Simulation summary

KHF2 (R-3m) by DFT-r2SCAN -> volume per atom 16.9 A^3/atom [observed: KHF2 (I4/mcm): volume = 13.68 Å³/atom (diffraction)]
ordered HgS0.25Te0.75 (P-43m), -1.5% biaxial strain in the (001) plane by DFT-PBEsol -> volume per atom 31.9 A^3/atom
ordered La2PtPdAs1.5P0.5 (C2), +2% biaxial strain in the (001) plane by MACE-MPA-0 (machine-learned potential) -> volume per atom 22.9 A^3/atom
Ba2InAl (R3m) by PET-OMat-S (machine-learned potential) -> volume per atom 45.6 A^3/atom
Hf2BiKO6 (R3) by DFT-r2SCAN -> volume per atom 13.9 A^3/atom
GaPt2Hg2 (Immm) by PET-OMat-S (machine-learned potential) -> volume per atom 19.5 A^3/atom
Sc2TaC2 (C2/c), -2% biaxial strain in the (001) plane by PET-MAD-S 1.6 (machine-learned potential) -> volume per atom 14.2 A^3/atom
Al5P4Sb (R3m), +1.5% uniaxial strain along [0001] by DFT-PBEsol -> volume per atom 22.2 A^3/atom
C5H11NO5 (Cc), at 4 GPa by r2SCAN+D3(BJ) -> volume per atom 7.0 A^3/atom [observed: C5H11NO5 (Cc) at ambient pressure: volume = 8.36 Å³/atom (122 K, diffraction)]
Sn3AuPd5 (P63/mcm), at 2.5 GPa by vdW-DF2 -> volume per atom 19.3 A^3/atom
MgNiCe (P-62m) by r2SCAN+rVV10 -> volume per atom 20.0 A^3/atom
CdPbF4 (P4/mmm), at 20 GPa by DFT-r2SCAN -> volume per atom 13.0 A^3/atom